## orthorhombic AuIn2 intermetallic (Pnma), (100)-plane biaxial strain: -1.6%
PET-OMat-S (machine-learned potential) results
cell volume per atom: 23.4 Å³/atom
experimental value: unstrained AuIn2 (Fm-3m): volume = 22.91 Å³/atom (diffraction)

## cubic strontium manganese oxide (SrMn7O12) (Im-3), (001)-plane biaxial strain: -2%
DFT-PBEsol results
cell volume per atom: 9.7 Å³/atom

## rhombohedral Ag8In3Sn intermetallic (R3m), same cell size and shape as Cu8In3Sn
hybrid DFT (HSE06) results
calculated electronic band gap: 0.00 eV

## trigonal manganese cobalt germanide (Mn2Co3Ge) (P-3m1)
PBEsol+SOC results
DOS near EF (about ±0.2 eV): 0.362 states/eV per atom
largest local spin magnetic moment μ_spin: 2.936 μ_B
largest magnitude of the atomic orbital moment μL: 0.032 μ_B

## Sc4C3 (I-43d)
hybrid DFT (HSE06) results
a-axis lattice constant: 7.205 Å
crystal density: 3.833 g cm⁻³
mean nearest-neighbour distance: 2.249 Å
shortest Sc nearest-neighbour distance: 2.249 Å
longest Sc–neighbour distance in the first coordination sphere: 2.249 Å
experimental value: a = 7.207 Å (anti-Th3P4 type)

## trigonal Ti2N2Te (P-3m1)
DFT (r2SCAN) results
ΔHf: -1.34 eV per atom

## VTe (Cmcm), +1% biaxial strain in the (001) plane
HSE12s results
largest local spin magnetic moment μ_spin: 2.514 μ_B

## trigonal tin vanadium molybdenum sulfide (SnVMoS6) (P3m1)
r²SCAN+rVV10 results
calculated electronic band gap: 0.00 eV

## orthorhombic TiRu2Al5 intermetallic (Pmmm)
hybrid DFT (HSE06) results
calculated electronic band gap: 0.00 eV

## orthorhombic lead ruthenium oxide (PbRuO3) (Pnma)
hybrid DFT (HSE06) results
remark: doubtful
cell volume per atom: 12.2 Å³/atom

## rhombohedral indium thallium aluminum antimonide (In2Tl2Al3Sb7) (R3m)
SevenNet-0 (machine-learned potential) results
cell volume per atom: 34.4 Å³/atom

## InAl5SbAs5 (Pmm2)
DFT (r2SCAN) results
vL (polycrystal): 5.393 km/s
isotropic aggregate VS: 3.062 km/s
ΘD (elastic): 347.9 K